Simulation summary

At the r²SCAN level, Cu10ZnFe4Sn5S20 (I-42m) shows a mean atomic volume of 19.7 Å3/atom.
According to r²SCAN, CaIrF6·2H2O (P21/c) has a mean atomic volume of 10.7 Å3/atom. Measurements on CaIrF6·2H2O (P21/c) find a volume of 10.93 Å³/atom (296 K, diffraction).